Computed values

CdAlBiTe (R3m), Br substituting for Te, 1 in 7 by r2SCAN meta-GGA -> a 4.565 Å, length of lattice vector c 22.60 Å, mean dopant–neighbour distance over the 4 closest atoms 2.937 Å, per-atom volume change ΔV/V0 1.231 %
Sn3HfS3Se5 (P3m1, no. 156), Sb substitutional on S (Sb_S) (site 3 of 3), 1-in-9 replacement by rVV10 -> a 3.874 Å, length of lattice vector c 23.70 Å, mean dopant–neighbour distance over the 3 closest atoms 3.005 Å, per-atom volume change ΔV/V0 0.566 %
TaAsO5, (100)-oriented film, with a thickness of about 10 Å, orientation given in the ordered crystal's own axes by DFT (PBEsol) -> a 3.945 Å, length of lattice vector b 6.645 Å, average nearest-neighbor distance ⟨dNN⟩ 1.738 Å, thickness between the outermost atoms 9.626 Å
Y2ScAu2 (P4/mbm) by r2SCAN meta-GGA -> a 8.000 Å, length of lattice vector c 3.755 Å
D022 VAl3 (I4/mmm), Bi substituting for Al (site 1 of 2), 1 in 27 by r2SCAN meta-GGA -> a 3.776 Å, length of lattice vector c 8.306 Å, mean dopant–neighbour distance over the 12 closest atoms 2.840 Å, per-atom volume change ΔV/V0 2.514 %
ErSeO3Cl (Pnma, no. 62) by DFT (PBEsol) -> a 7.135 Å, length of lattice vector b 6.903 Å, length of lattice vector c 8.734 Å, volumetric mass density 5.091 g/cm3, average nearest-neighbor distance ⟨dNN⟩ 1.951 Å, separation of the closest pair of atoms 1.686 Å [expt.: a = 7.185, b = 6.89, c = 8.72 Å (diffraction, on the paper's own axes)]
Hf3Co2Zn3 (P31m), Fe substituting for Co, 1 in 6 by r2SCAN meta-GGA -> a 6.780 Å, length of lattice vector c 3.221 Å, mean dopant–neighbour distance over the 9 closest atoms 2.618 Å, per-atom volume change ΔV/V0 0.006 %
BP (P63/mmc) by r2SCAN+rVV10 -> a 3.199 Å, length of lattice vector c 7.899 Å, volumetric mass density 1.982 g/cm3, average nearest-neighbor distance ⟨dNN⟩ 1.847 Å, average distance from P to its 3 nearest neighbors 1.847 Å [expt.: BP (sphalerite, F-43m): density = 2.97 g/cm³ (theoretical (X-ray) density)]
GaIn3PAs3 (P1, no. 1), C substitutional on As (C_As) (next to 4 In), 1-in-12 replacement by r2SCAN meta-GGA -> a 4.143 Å, length of lattice vector b 7.217 Å, length of lattice vector c 7.199 Å, mean dopant–neighbour distance over the 4 closest atoms 2.203 Å, per-atom volume change ΔV/V0 -3.418 %
Ga6Sr (P4/mmm, no. 123) by r2SCAN meta-GGA -> a 4.335 Å, length of lattice vector c 7.758 Å, volumetric mass density 5.764 g/cm3, average nearest-neighbor distance ⟨dNN⟩ 2.596 Å, average distance from Ga to its 3 nearest neighbors 2.541 Å
PbS2 (Pnnm) by HSE06 hybrid DFT -> a 5.417 Å, length of lattice vector b 7.023 Å, length of lattice vector c 4.470 Å, volumetric mass density 5.300 g/cm3, average nearest-neighbor distance ⟨dNN⟩ 2.373 Å, separation of the closest pair of atoms 2.070 Å
Pt8YLa3 (Cm, no. 8), Ca substitutional on La (Ca_La) (next to 4 La and 12 Pt), 1-in-9 replacement by r2SCAN meta-GGA -> a 9.514 Å, length of lattice vector b 5.492 Å, length of lattice vector c 9.512 Å, mean dopant–neighbour distance over the 16 closest atoms 3.251 Å, per-atom volume change ΔV/V0 -0.479 %